Computed values

When Lu2PtSi (Amm2, #38) is calculated with DFT-r2SCAN, the formation energy per atom is -1.11 eV atom⁻¹.
When ordered Cs0.5Na0.5CdI3 (C2, #5) is calculated with DFT-HSE06, the formation energy per atom is -1.05 eV atom⁻¹.
We ran DFT-r2SCAN on Cu2Mg2S3 (R-3m) and found that its formation energy per atom is -1.01 eV atom⁻¹.
We ran DFT-r2SCAN on HgNpO4 (Cmmm) and found that its formation energy per atom is -2.12 eV atom⁻¹.
In experiments on PbI2 (P-3m1), the formation enthalpy is -41.85 kcal/mol (CdI2 type, 298 K). We ran DFT-r2SCAN on 2H-PbI2 (P-3m1) and found that its formation energy per atom is -0.77 eV atom⁻¹.
When Fe2OCl4·4H2O (P-42m) is calculated with r²SCAN+rVV10, the formation energy per atom is -1.13 eV atom⁻¹.
When Ag3BaPt2 (P6/mmm, #191) is calculated with DFT-r2SCAN, the formation energy per atom is -0.32 eV atom⁻¹.
We ran DFT-PBE on Cl6FeK2 (Fm-3m, #225) and found that its formation energy per atom is -1.28 eV atom⁻¹.
We ran DFT-r2SCAN on Cu6P5Zr2 (I4/mmm, #139) and found that its formation energy per atom is -0.42 eV atom⁻¹.
We ran DFT-r2SCAN on LiYCl2 (P63/mmc) (no spin) and found that its formation energy per atom is -1.78 eV atom⁻¹.
We ran r²SCAN+rVV10 on BaP2Se4Si3 (C2/c, #15) and found that its formation energy per atom is -0.79 eV atom⁻¹.
When BH3Ni4 (C2/m, #12) is calculated with DFT-r2SCAN, the formation energy per atom is -0.02 eV atom⁻¹.
We ran DFT-r2SCAN on copper(I) perrhenate (R3, #146) and found that its formation energy per atom is -1.36 eV atom⁻¹.
When KNi2S2 (I4/mmm) is calculated with DFT-PBE, the formation energy per atom is -0.61 eV atom⁻¹.
We ran r²SCAN+rVV10 on W3Se2Br12 (C2/m) and found that its formation energy per atom is -0.55 eV atom⁻¹.
When B6K2PSi (R-3m, #166) is calculated with r²SCAN+rVV10, the formation energy per atom is -0.18 eV atom⁻¹.
We ran r²SCAN+rVV10 on ordered K0.4Na2.6Bi (I4/mmm, #139) and found that its formation energy per atom is -0.50 eV atom⁻¹.
When CaHfN2 (R-3m, #166) is calculated with r²SCAN+rVV10, the formation energy per atom is -1.89 eV atom⁻¹.
When O3PbV (I41md, #109) is calculated with r²SCAN+rVV10, the formation energy per atom is -2.12 eV atom⁻¹.
When CsCuF4 (I4/mcm, #140) is calculated with DFT-HSE06, the formation energy per atom is -2.01 eV atom⁻¹.
We ran r²SCAN+rVV10 on delafossite AgCoO2 (R-3m) and found that its formation energy per atom is -1.04 eV atom⁻¹.
We ran DFT-HSE06 on AuLaO3 (Ama2, #40) and found that its formation energy per atom is -1.91 eV atom⁻¹.
When barium tellurite (P21/m, #11) is calculated with DFT-r2SCAN, the formation energy per atom is -2.10 eV atom⁻¹.
When CuK2Se4V (Fddd, #70) is calculated with DFT-PBE, the formation energy per atom is -0.90 eV atom⁻¹.
When EuF4Mg (Cmc21, #36) is calculated with r²SCAN+rVV10, the formation energy per atom is -3.98 eV atom⁻¹.
We ran DFT-r2SCAN on CoFeSiTi (F-43m, #216) and found that its formation energy per atom is -0.57 eV atom⁻¹.
We ran HSEsol on Cl3InSn (Pna21, #33) and found that its formation energy per atom is -0.94 eV atom⁻¹.
When KClO3 (P21/m) is measured, the formation enthalpy is -397.7 kJ/mol (298.15 K, National Bureau of Standards evaluation of thermochemical measurements). We ran vdW-DF-cx on monoclinic Berthollet's salt and found that its formation energy per atom is -0.83 eV atom⁻¹.
We ran r²SCAN+U on Rb3Co2O5 (C2/m) and found that its formation energy per atom is -1.38 eV atom⁻¹.
We ran DFT-HSE06 on K4Ag2Te (R-3m) and found that its formation energy per atom is -0.35 eV atom⁻¹.
We ran DFT-PBE on pyrite platinum diphosphide and found that its formation energy per atom is -0.72 eV atom⁻¹.
We ran DFT-PBE on AgBaP (P63/mmc, #194) and found that its formation energy per atom is -0.77 eV atom⁻¹.